{"compound": "ZrPtPdZn", "space_group": "I-4m2", "method": "revTPSS", "computed band gap [eV]": 0.0}
{"compound": "HgCdZn6Se8", "space_group": "P-42m", "method": "HSE12s", "computed smallest direct gap [eV]": 1.989}
{"compound": "cerium oxytelluride", "space_group": "P-3m1", "method": "DFT (PBEsol)", "transverse speed of sound in a polycrystal [km/s]": 2.720, "elastic Debye temperature [K]": 330.3}
{"compound": "CrRh", "space_group": "P4/mmm", "method": "DFT (r2SCAN)", "density [g/cm³]": 10.21, "mean distance to the nearest neighbour [Å]": 2.607, "lattice constant a [Å]": 2.623, "lattice constant c [Å]": 3.664, "mean distance from the Cr site to its 12 nearest neighbours [Å]": 2.612}
{"compound": "P", "space_group": "P2/m", "system": "+0.5% uniaxial strain along [010]", "method": "HSE06+D3(BJ)", "lowest optical phonon at the zone centre (negative if imaginary) [cm⁻¹]": 146.1}
{"compound": "Cd₄Hg₂S₃Te₃", "space_group": "Cm", "method": "Stillinger-Weber (force field)", "bulk modulus [GPa]": 51}
{"compound": "ZrAuCl6", "space_group": "P-1", "system": "-3% biaxial strain in the (010) plane, other dimensions held", "method": "r2SCAN+D3(BJ)", "remark": "without LO-TO splitting", "highest zone-center phonon [cm⁻¹]": 355}
{"compound": "Rb₃KI₈", "space_group": "Cm", "method": "PET-OMAD-S (machine-learned potential)", "shear modulus (Hill average) [GPa]": 2.41, "Young's modulus (Hill average) [GPa]": 6.57, "Poisson's ratio (Hill average)": 0.364, "longitudinal speed of sound in a polycrystal [km/s]": 1.731, "transverse speed of sound in a polycrystal [km/s]": 0.800, "elastic Debye temperature [K]": 73.74}
{"compound": "NbIrSi", "space_group": "F-43m", "method": "PET-OMAD-S (machine-learned potential)", "volume [Å³ per atom]": 17, "lab value": "NbIrSi (Pnma): volume = 14.76 Å³/atom (diffraction)"}
{"compound": "gallium(III) sulfide", "space_group": "R-3c", "system": "on the lattice of Sc2S3", "method": "DFT (r2SCAN)", "mean distance from the Ga site to its 6 nearest neighbours [Å]": 2.597}
{"compound": "Zn₃PI₃", "space_group": "Pm", "system": "-1.2% uniaxial strain along [100]", "method": "PET-OMat-S (machine-learned potential)", "volume [Å³ per atom]": 31}
{"compound": "TiCuAl2", "space_group": "R3m", "method": "optB86b-vdW", "remark": "doubtful", "mean Fermi velocity [10⁵ m/s]": 3.700}